With MACE-MPA-0 (machine-learned potential), we obtain for Bi1 Pb1 Pd6 (space group Cmmm) (Cmmm site ordering) a transverse speed of sound in a polycrystal of 1.775 km/s and an elastic Debye temperature of 228.2 K. With r2SCAN, we obtain for RbF (rubidium fluoride) (space group R3m) a volume of 22.3 Å³ per atom. Experimentally, RbF (Fm-3m) has a volume of 22.43 Å³/atom (diffraction).